When tetragonal SrHfO3 [I4/mcm] is calculated with LAK (remark: doubtful: it includes the strain energy of another functional's geometry), the ΔH_f is -3.77 eV/atom. Measurements on SrHfO3 (Pnma) find a formation enthalpy of -1784 kJ/mol (298 K, Kubaschewski's thermochemical tables).